First-principles data

formula & symmetry & system & theory & remark & result & experimental value \\
\hline
Au₂V & Cmcm & +2.4% (010) biaxial strain & vdW-DF2 & - & theoretical band gap 0.0 eV & - \\
PtFe₂ & P-3m1 & under 20 GPa pressure & hybrid DFT (HSE06) & - & net magnetic moment 2.3 μB/atom & - \\
CoRuSc₄ & I422 & - & hybrid DFT (HSE06) & - & volume 19 Å³/atom & - \\
PtI₂Br & C2/c & -2% (001) biaxial strain & MACE-MPA-0 (machine-learned potential) & - & volume 34 Å³/atom & - \\
Ti3Se4Te2 & P-6m2 & on the lattice of Mo3Se4Te2 & rev-vdW-DF2 & - & density of states within about 0.2 eV of the Fermi level 0.707 states/eV per atom & - \\
B₄P₃Sb & Amm2 & - & DFT (r2SCAN) & - & shear modulus (Hill average) 139.2 GPa; Young's modulus (Hill average) 317.2 GPa; Poisson's ratio (Hill average) 0.140; Vickers hardness (empirical estimate) 21.01 GPa; longitudinal speed of sound in a polycrystal 9.044 km/s & - \\
SnSe & I4/mmm & - & DFT (PBEsol) & - & lattice constant a 4.204 Å; lattice constant c 12.57 Å; density 5.913 g/cm³; mean distance to the nearest neighbour 2.726 Å; shortest distance from Sn to another atom 2.726 Å & SnSe (orthorhombic, Pnma): density 6.18 g/cm³ \\
Ni₂Co₂Fe₃Mn₃ & P4mm & - & DFT (PBEsol) & doubtful & net magnetic moment 0.8 μB/atom & - \\
ZnGeP₂ & Pmm2 & - & hybrid DFT (HSE06) & - & onset of strong absorption (10 per μm) 2.546 eV; reflectance at 589 nm 29.20 %; refractive index at 589 nm 3.336; extinction coefficient at 589 nm 0.217; refractive index at 193 nm 2.205; extinction coefficient at 193 nm 2.699 & ZnGeP2 (I-42d): refractive index 3.14 (at 2300 nm) \\
CdPt₂Sc & Fm-3m & - & SevenNet-l3i5 (machine-learned potential) & - & formation energy -0.8 eV/atom & - \\
SeO₂ & I4₁/amd & - & BEEF-vdW & - & volume 14 Å³/atom & SeO2 (P42/mbc): volume 14.65 Å³/atom (173 K, diffraction) \\
SnFe₂ & P-3m1 & - & PET-OMat-S (machine-learned potential) & - & lowest optical phonon at the zone centre (negative if imaginary) 94.90 cm⁻¹ & - \\
C₅Br₈F₄N₂O & C2/c & - & r²SCAN+rVV10 & doubtful: two programs disagree under rVV10 & mean electron effective mass 1.59 m_e & - \\
C₂H₂N₆O₄ & P2₁/c & - & DD-PBE0 & - & theoretical band gap 6.9 eV & - \\
ordered NbCoSi₀.₂₅Ge₀.₇₅ & P-43m & - & PET-OMat-S (machine-learned potential) & without LO-TO splitting & highest zone-center phonon frequency 334 cm-1 & - \\
Sr2AlNbO6 & Fm-3m & +2.25% biaxial strain in the (111) plane, other dimensions held & hybrid DFT (HSE06) & doubtful: the result may have an error that comes from the set-up or the analysis & mean electron effective mass 0.93 m_e & - \\
SnSiNi6Ge4 & P6/mmm & - & DFT (PBEsol) & - & formation energy -0.3 eV/atom & - \\
cassiterite (SnO₂) & - & - & AM05 & - & mean electron effective mass 0.18 m_e & electron mass 0.24 m_e (rutile) \\
PtTiO₄ & Imm2 & - & r²SCAN+D3(BJ) & - & theoretical band gap 0.2 eV & - \\
Pd₂PtCa & P4/mmm & - & PET-OMat-S (machine-learned potential) & - & lowest optical phonon at the zone centre (negative if imaginary) 104.8 cm⁻¹ & - \\
ZnCu₂GeTe₄ & Ama2 & - & SevenNet-l3i5 (machine-learned potential) & - & transverse speed of sound in a polycrystal 1.569 km/s; elastic Debye temperature 172.4 K & - \\
Sn₅AuCo₄ & P4/mmm & cell parameters taken from Co₄AuGa₅ & WC & - & theoretical band gap 0.0 eV & - \\
Sn₃CdS₃Te & R3m & - & PET-OMat-S (machine-learned potential) & - & volume 33 Å³/atom & - \\
CsMgF3 & Pm-3m & started as P4/mbm & DFT (LDA) & - & volume 14 Å³/atom & - \\